Computed values

Crystal & Symmetry & System & lab value & Method & Remark & Longitudinal speed of sound in a polycrystal [km/s] & Transverse speed of sound in a polycrystal [km/s] & Elastic Debye temperature [K] \\
\hline
Pt3Ge & Pm-3m & on the lattice of Pt3Sn & - & PET-OMAD-S (machine-learned potential) & - & 3.411 & 1.441 & 192.3 \\
Co2P & Fm-3m & - & - & MACE-MPA-0 (machine-learned potential) & - & 6.862 & 3.723 & 550.2 \\
ZnTeO4 & F-43m & - & - & GGA-PBEsol & - & 5.219 & 1.623 & 185.1 \\
TiNiSi & F-43m & - & - & MACE-MPA-0 (machine-learned potential) & - & 6.767 & 3.702 & 504.7 \\
purple plague (AuAl2) & Fm-3m & - & Debye temperature = 297 K (CaF2 type, calorimetric, from 1.4-4.2 K heat capacity, low-temperature calorimetry) & PET-MAD-S 1.6 (machine-learned potential) & - & 4.484 & 2.252 & 285.6 \\
B2 RuAl & Pm-3m & - & - & PET-OMat-S (machine-learned potential) & - & 6.418 & 3.498 & 487.0 \\
3C-SiC & F-43m & - & longitudinal speed of sound = 11.2 km/s (cubic), Debye temperature = 1200 K (3C); SiC (phase not stated): transverse speed of sound = 7.3 km/s & r²SCAN & - & 12.45 & 7.963 & 1196 \\
TaCdO3 & Pm-3m & - & - & SevenNet-0 (machine-learned potential) & - & 5.195 & 2.313 & 330.7 \\
Mg3Ag2Se4 & P-43m & - & - & PET-OMat-S (machine-learned potential) & - & 3.818 & 1.645 & 187.1 \\
PdMo3 & Pm-3m & - & - & EAM (force field) & - & 4.588 & 2.045 & 266.6 \\
AlPt & R-3m & - & - & GGA-PBEsol & - & 4.669 & 2.219 & 303.5 \\
MgOsYLa & F-43m & - & - & PET-MAD-S 1.6 (machine-learned potential) & - & 3.361 & 1.610 & 188.2 \\
LiIn & Pm-3m & - & - & GGA-PBE & - & 3.444 & 2.053 & 249.1 \\
trigonal Te & P3121 & - & longitudinal speed of sound = 2610 m/s, transverse speed of sound = 1.41 km/s (polycrystal, 98% dense, ultrasonic pulse-echo), Debye temperature = 152 K (calorimetric, limit T to 0 K) & MACE-MPA-0 (machine-learned potential) & doubtful: it relaxed to a cell whose proportions differ from the given one's by over 8% & 2.914 & 1.242 & 130.8 \\
rock-salt ScP & Fm-3m & - & - & SevenNet-0 (machine-learned potential) & - & 6.808 & 3.764 & 469.3 \\
L12 Ni3Pd & - & - & - & EAM (force field) & - & 4.965 & 2.533 & 368.9 \\